DFT results

[HSE06@PBE] pyrargyrite Ag3SbS3, +1.2% isotropic strain within the (0001) plane: computed minimum direct energy gap = 1.664 eV
[TPSS] MoAl5 (space group P6322): near-Fermi-level density of states (DOS, window half-width ≈ 0.4 eV) = 0.190 states/eV per atom
[DFT-PBEsol] Ag2GaAlO4 (space group C2/m), P = 10 GPa: computed minimum direct energy gap = 1.381 eV
[DFT-r2SCAN] SrHfO3 (space group Pm-3m), P = 20 GPa (remark: doubtful): cell volume per atom = 12.6 Å³/atom
[BLYP] Sc2InAlO6 (space group R3), +2% isotropic strain within the (0001) plane: computed minimum direct energy gap = 3.732 eV
[DFT-PBEsol] hcp Mg (space group P63/mmc), -3.6% biaxial strain in the (11-20) plane, other dimensions held: average electron speed at the Fermi level = 9.818 10⁵ m/s, strain energy = 17.70 meV per atom, direction-averaged in-plane stress σip (positive for tension) = -3.783 GPa
[Stillinger-Weber (force field)] Cd5S4Te (space group R3m) (remark: without LO-TO splitting): highest phonon wavenumber at q = 0 (without LO–TO splitting) = 372 cm⁻¹
[SevenNet-0 (machine-learned potential)] CrCl2 (space group Pnn2): cell volume per atom = 24.8 Å³/atom [observed: CrCl2 (Pnnm): volume 22.88 Å³/atom (diffraction)]
[DFT-PBEsol] CoNi2Si6 (space group Immm), ε_[100] = -1%, uniaxial: cell length a = 3.742 angstrom, b = 5.379 angstrom, unit-cell edge length c = 11.32 angstrom, calculated density = 5.026 g/cm^3, mean nearest-neighbour distance = 2.299 angstrom, shortest Si nearest-neighbour distance = 2.295 angstrom
[DFT-PBE] KSrWNbO6 (space group F-43m): near-Fermi-level density of states (DOS, window half-width ≈ 0.2 eV) = 0.244 states/eV per atom
[SevenNet-0 (machine-learned potential)] MgSnO2I2 (space group Pmm2) (remark: doubtful: it includes the strain energy of another functional's geometry): formation energy per atom = -1.41 eV/atom
[PBE+U] EuCu5Ni4Sn4 (space group I4/mcm): largest local magnetic moment (spin contribution) = 6.730 μB
[DFT-PBEsol] Cd2SeTe (space group P3m1): bulk modulus B = 46 GPa
[DFT-PBEsol] Cs2Pb2Cl3I3 (space group Pmm2), P = 0.5 GPa: hole effective mass mh* harmonically averaged over directions = 0.241 m_e
[DFT-PBEsol] Ga2AlSb3 (space group C2221): GH = 30.55 GPa, Young's modulus (Voigt–Reuss–Hill average) = 76.76 GPa, Poisson's ratio νH in the Hill approximation = 0.257, empirically predicted hardness HV = 4.612 GPa, speed of sound (longitudinal, polycrystalline) = 4.269 km/s
[DFT-PBEsol] CdI2-type RhTe2: cell volume per atom = 23.3 Å³/atom [observed: RhTe2 (Pa-3): volume 22.27 Å³/atom (diffraction)]